Simulation summary

Calculations on MgHf2In (Fm-3m) with DFT (LDA) yield a D(E) averaged from about 0.2 eV below to about 0.2 eV above EF of 0.880 states/eV per atom, an average band velocity magnitude at EF of 3.179 10⁵ m/s, an elastic stiffness c11 of 90.63 GPa, an elastic stiffness c12 of 111.5 GPa and an elastic stiffness c44 of 76.67 GPa.
Calculations on TiNbZn2 (P4/mmm) with hybrid DFT (HSE06) (remark: without LO-TO splitting) yield a highest phonon wavenumber at q = 0 (without LO–TO splitting) of 286 cm-1.
Calculations on HgZn3Te4 (R3m) with PBE0-1/3 yield a calculated energy gap of 2.37 eV.
Calculations on Ga4BP5 (I-4) with HISS yield a calculated energy gap of 2.41 eV.
With MS-B86bl, we obtain for rutile-type IrO2 an average volume per atom of 10.8 Å³ per atom. Experimentally, it has a volume of 10.68 Å³/atom (diffraction).
With SevenNet-l3i5+D3(BJ) (machine-learned potential), we obtain for CsRbLiBi (P21/m) (remark: doubtful: it relaxed to a cell whose proportions differ from the given one's by over 8%) a G_Hill of 6.97 GPa, an E_Hill of 17.93 GPa, a highest zone-center phonon frequency of the computed cell of 461.1 cm-1, a Poisson's ratio (Hill) of 0.286, a polycrystalline longitudinal sound velocity of 2.303 km s⁻¹ and a transverse sound velocity vt of the polycrystalline aggregate of 1.260 km s⁻¹.
With LAK, we obtain for CaMgLaGa (F-43m) a D(E) averaged from about 0.2 eV below to about 0.2 eV above EF of 0.476 states/eV per atom and an average band velocity magnitude at EF of 4.314 10⁵ m/s.
With WC, we obtain for GdSH (P63/mmc) a directional harmonic mean hole mass ⟨1/mh*⟩⁻¹ of 0.151 m0 and a largest local spin magnetic moment μ_spin of 6.945 Bohr magnetons.
Calculations on Hf2TiN (Cmmm) with DFT-PBEsol yield an average volume per atom of 16.1 Å³ per atom.
With Stillinger-Weber (force field), we obtain for Hg2SSe (P63mc) a G_Hill of 21.30 GPa, an E_Hill of 57.09 GPa, an elastic stiffness c11 of 89.76 GPa, an elastic stiffness c12 of 46.87 GPa, an elastic stiffness c13 of 42.13 GPa and an elastic stiffness c33 of 93.57 GPa.
Calculations on As4O2S2TeSe (Cm) with r2SCAN+D3(BJ) yield a heat of formation of -0.42 eV/atom.
With hybrid DFT (HSE06), we obtain for GaAlO2 (R-3m) (-2.4% uniaxial strain along [1-100]) a lowest ω_opt(Γ) (< 0 if imaginary) of 119.8 cm-1.